DFT results

| Compound | Space group | System | Theory | Remark | Highest-frequency Γ mode without LO–TO splitting [cm⁻¹] | measured |
|---|---|---|---|---|---|---|
| NbW2Ge6 | C222 | - | PET-MAD-S 1.6 (machine-learned potential) | without LO-TO splitting | 263 | - |
| 3R-molybdenum disulfide | R3m | (0001) biaxial strain, ε∥ = +1.5%, ε⊥ = 0 | SevenNet-l3i5+D3(BJ) (machine-learned potential) | without LO-TO splitting | 454 | unstrained MoS2 (P63/mmc): highest zone-centre phonon 470 cm⁻¹ (300 K, infrared reflectivity) |
| TiPtSi | Pnma | - | PET-OMAD-S (machine-learned potential) | without LO-TO splitting | 436 | - |
| Mg4GeSiO8 | F-43m | - | rigid-ion Morse (force field) | without LO-TO splitting | 895 | - |
| Sc2SeTe2 | R3m | - | MACE-MPA-0+D3(BJ) (machine-learned potential) | without LO-TO splitting | 247 | - |
| Cd3ZnS4 | P-43m | (001) biaxial strain, ε∥ = +1%, ε⊥ = 0 | Stillinger-Weber (force field) | without LO-TO splitting | 411 | - |
| Pb3Sn3WO12 | R3 | - | DFT (PBEsol) | without LO-TO splitting | 823 | - |
| CuPt-ordered InGaSb2 | - | -2% isotropic strain within the (0001) plane | PET-OMat-S (machine-learned potential) | without LO-TO splitting | 198 | - |
| Hg5Se4Te | I-4m2 | +2% uniaxial strain along [001] | r2SCAN+D4 | without LO-TO splitting | 165 | - |
| Nb2TiVO8 | Cm | - | MACE-MPA-0 (machine-learned potential) | without LO-TO splitting | 754 | - |
| wurtzite zinc sulfide | - | - | DFT (PBEsol) | without LO-TO splitting | 337 | ZnS (F-43m): highest zone-centre phonon 278 cm⁻¹ (at 16 K, by Raman scattering) |
| MgI2 (magnesium iodide) | - | freestanding sheet | DFT (PBE) | without LO-TO splitting | 298 | - |
| MgMnSSe | Pmm2 | - | PW91+U | not the ground state; without LO-TO splitting | 310 | - |
| rhombohedral Sb | R-3m | - | DFT (PBE) | without LO-TO splitting | 151 | highest zone-centre phonon 150.1 cm⁻¹ (rhombohedral beta-antimony, Raman microscopy) |
| wurtzite gallium nitride | P63mc | - | r2SCAN+D3(BJ) | without LO-TO splitting | 705 | highest zone-centre phonon 692 cm⁻¹ (300 K, inelastic x-ray scattering) |
| ScY2AlO6 | R3 | - | SevenNet-l3i5 (machine-learned potential) | without LO-TO splitting | 614 | - |
| YGaAlN3 | P3m1 | - | PET-OMat-S (machine-learned potential) | without LO-TO splitting | 628 | - |
| LiPbGe | P63/mmc | - | DFT (LDA) | without LO-TO splitting | 300 | - |
| ZrTi2N3 | P-3m1 | under an applied pressure of 2.5 GPa | DFT (PBEsol) | without LO-TO splitting | 598 | - |
| ZrTi7N4 | Amm2 | -2% uniaxial deformation along [001] | DFT (PBE) | without LO-TO splitting | 654 | - |
| LaInAs | I41md | - | PET-OMat-S (machine-learned potential) | without LO-TO splitting | 172 | - |
| C (carbon) | - | freestanding sheet, biaxially strained in plane by +2.4% | LCBOP (force field) | without LO-TO splitting | 1348 | - |
| cubic SbK3 | Fm-3m | - | DFT (PBE) | without LO-TO splitting | 112 | - |
| HfTa2Si3C6 | P3m1 | - | PET-OMAD-S (machine-learned potential) | without LO-TO splitting | 827 | - |
| 2H-WSe2 | P63/mmc | +4.5% biaxial strain in the (0001) plane | PBE+D3(BJ) | without LO-TO splitting | 291 | unstrained WSe2 (P63/mmc): highest zone-centre phonon 310 cm⁻¹ (resonant Raman scattering) |
| CdSnSe2 | R-3m | fixed PbSnSe2 cell | DFT (PBE) | without LO-TO splitting | 118 | - |
| CaNb2Se6 | P42/mnm | - | SevenNet-0 (machine-learned potential) | without LO-TO splitting | 241 | - |
| Fe5Co3B4 | Cm | - | MACE-MPA-0 (machine-learned potential) | without LO-TO splitting | 534 | - |
| WMoN2 | P3m1 | - | DFT (PBE) | without LO-TO splitting | 717 | - |
| PtLiSi | F-43m | +2% isotropic strain within the (001) plane | DFT (PBEsol) | without LO-TO splitting | 446 | - |
| dhcp copper | - | - | GFN1-xTB (tight binding) | without LO-TO splitting | 149 | - |
| HfAg | P4/nmm | - | DFT (LDA) | without LO-TO splitting | 175 | - |